Computed values

According to PBEsol, rhombohedral GeTe has a formation energy of -0.10 eV/atom. Experimentally, it has a formation enthalpy of -49.5 kJ/mol (powder, 298 K). At the r2SCAN+U level, Cs3NiCl5 (#63) shows a formation energy of -1.83 eV/atom. According to r2SCAN, AgGaSiTe4 (I-4) has a formation energy of -0.24 eV/atom. According to r2SCAN, TiSiAs (#139) has a formation energy of -0.58 eV/atom.